Simulation summary

When Rh2S3 (Pbcn) is measured, the band gap is 0.8 eV (300 K, thermal activation). At the G0W0 and the Wannier-Mott model, for the lowest exciton, which may be dark or indirect level, bowieite (Rh₂S₃) (at the r2SCAN geometry) (remark: with the binding by the Wannier–Mott model) shows a theoretical optical bandgap (Eg^opt) of 0.75 eV.